| crystal | symmetry | system | method | remark | maximum zone-center phonon frequency (no LO-TO splitting) [cm⁻¹] | lab value |
|---|---|---|---|---|---|---|
| anatase TiO2 | I41/amd | +2% uniaxial strain along [110], other dimensions held | GGA-PBE | without LO-TO splitting | 578 | unstrained TiO2 (anatase, I41/amd): highest zone-centre phonon 639 cm⁻¹ (powder, Raman) |
| tetragonal bismuth chloride oxide | - | at 4 GPa | PBE+D3(BJ) | without LO-TO splitting | 477 | - |
| rocksalt indium(III) antimonide | - | +1% biaxial strain parallel to (001) | LDA | without LO-TO splitting | 118 | unstrained InSb (F-43m): highest zone-centre phonon 184.8 cm⁻¹ |
| TiSi (titanium monosilicide) | Cmmm | -1.2% biaxial strain parallel to (100) | GGA-PBEsol | without LO-TO splitting | 375 | - |